DFT results

Q: What does DFT-LDA give for rhombohedral HfS₆Ti₂ (R3̄, #148)?
A: The calculated band gap is 0.15 eV.

Task: estimate the HSE result for monoclinic AsGa₄P₃ (Cm, #8).
Answer: calculated band gap 1.95 eV
When GaP0.75As0.25 (alloy, F-43m) is measured, the band gap is 2.12 eV (300 K, indirect, single-crystal epitaxial film, optical measurement).

Task: estimate the revPBE0 result for rhombohedral F₆SrV (R3̄m, #166).
Answer: calculated band gap 4.12 eV

Task: estimate the HSE result for hexagonal LaMg₂Zn₃ (P6/mmm, #191).
Answer: calculated band gap 0.00 eV

Q: What does GGA-PBEsol give for Cd2Zn3Se4Te (R3m) (on the lattice of Mg2Zn3Se4Te)?
A: The calculated band gap is 0.00 eV.

Q: What does DD-r2SCANH give for Pb2CdS3 (P-3m1)?
A: The calculated band gap is 1.40 eV.

Q: What does HSE give for rhombohedral Ga₂InZn (R3̄m, #166) (in the unit cell of InGa₂Al)?
A: The calculated band gap is 0.00 eV.

Task: estimate the r2SCAN+D4 result for TeO3 (R-3c).
Answer: calculated band gap 2.01 eV
Measurements on TeO3 (R-3c) find a band gap of 3.25 eV (VF3-type rhombohedral (phase I, beta-TeO3), powder).